First-principles data

| Formula | Space group | Case | Method | Remark | Result | observed |
|---|---|---|---|---|---|---|
| H3SBr | R3m | +3% uniaxial strain along [1-100] | r2SCAN+D4 | - | energy relative to the unstrained cell 0.925 meV/atom; uniaxial stress, positive in tension 0.681 GPa | - |
| AlInAgZr | Pmmm | - | HSE | - | calculated band gap 0.00 eV | - |
| wurtzite ZnS | P63mc | +4.5% shear strain between [1-100] and [0001] | GGA-PBEsol | - | energy relative to the unstrained cell 3.450 meV/atom; shear stress 1.279 GPa | - |
| W₂NbTa₃ | P4/mmm | - | HISS | - | calculated band gap 0.00 eV | - |
| In2AlAs3 | C2221 | - | HSE | - | calculated smallest direct gap 1.146 eV | - |
| PtRuMoTa | Ama2 | - | HSE | - | volume 15.5 Å³ per atom | - |
| InB5Sb6 | P3m1 | - | GGA-PBEsol | - | density of states within about 0.4 eV of the Fermi level 0.258 states/eV per atom | - |
| PdRh₃Y₄ | P4/mmm | - | PET-OMat-S (machine-learned potential) | - | shear modulus (Hill average) 35.79 GPa; Young's modulus (Hill average) 95.98 GPa; elastic constant C11 147.7 GPa; elastic constant C12 77.84 GPa; elastic constant C13 75.72 GPa; elastic constant C33 150.5 GPa | - |
| Pd₃Nb₂ | Immm | +3% uniaxial strain along [010], other dimensions held | HSEsol+SOC | - | density of states within about 0.2 eV of the Fermi level 0.597 states/eV per atom | - |
| PbCd₂MgSSe₃ | Pm | - | BEEF-vdW | - | energy of formation -0.73 eV per atom | - |
| Cu₂Rb₂SSe | Amm2 | - | HSE | - | calculated band gap 2.67 eV | - |
| silver aluminum sulfide (AgAlS₂) | P4₂/m | on the lattice of AgAlSe2 | PBEsol+D3(BJ) | doubtful: it relaxed to a cell whose proportions differ from the given one's by over 8% | calculated band gap 2.84 eV | unstrained AgAlS2 (I-42d): band gap 3.13 eV (single crystal, room-temperature gap) |
| Ga₃InP₂As₂ | R3m | - | GGA-PBEsol | - | volume 22.7 Å³ per atom | - |
| HfZr2TiO8 | P-42m | +0.5% biaxial strain in the (100) plane | optB88-vdW | - | calculated smallest direct gap 3.396 eV | - |
| RhZr₂Mg | P4mm | +1% uniaxial strain along [110] | optB88-vdW | - | volume 19.8 Å³ per atom | - |
| CaWO4 | I41/a | -1% uniaxial strain along [001] | optB88-vdW | - | calculated band gap 3.85 eV | - |